CoPt2Sn3 intermetallic (space group P6_3/mmc, No. 194)
functional: r²SCAN
D_calc: 11.72 g/cm3
energy above the convex hull of competing phases: 49 meV atom⁻¹
cohesive energy: 4.69 eV/atom
DOS at the Fermi level: 0.47 per eV per atom

zinc tantalum oxide ZnTa2O6 (space group Pbcn, No. 60)
functional: r2SCANh
average volume per atom: 11.2 Å³ per atom
experiment: volume 11.32 Å³/atom (diffraction)

NiRh3 intermetallic (space group Pmmn, No. 59)
functional: r²SCAN
formation enthalpy: 0.04 eV/atom

calcium scandium oxide Ca5Sc2O8 (space group C2/m, No. 12)
functional: HSE06
calculated direct band gap: 5.56 eV

barium calcium oxide Ba2CaO3 (space group P-3m1, No. 164)
functional: G0W0 with the Bethe-Salpeter equation (from r2SCAN)
G0W0-BSE energy of the first direct exciton: 3.92 eV
calculated excitonic binding energy entering the optical bandgap: 0.49 eV

MgAs2N4 (space group R-3, No. 148)
functional: r²SCAN
shear modulus G: 62 GPa
E: 164 GPa

MgWN2 (space group P-6m2)
functional: r²SCAN
energy above the convex hull of competing phases: 28 meV atom⁻¹

Ti3Cu4Sn4 intermetallic (space group I-42m, No. 121), (111) face
functional: r²SCAN
remark: may be polar
specific surface energy: 1.39 J m-2

vacancy-ordered double perovskite Cs2HfCl6
functional: r2SCAN+rVV10
formation enthalpy: -2.41 eV/atom

CsZr10O4N8 (space group P2/m, No. 10)
functional: r²SCAN
formation enthalpy: -2.29 eV/atom

Ir6Pt2B8I (space group C2/m, No. 12)
functional: r²SCAN
shear modulus G: 33 GPa
E: 81 GPa

tantalum vanadium oxide TaVO5 (space group P4/n, No. 85)
functional: r2SCAN+U+rVV10
bulk modulus B: 61 GPa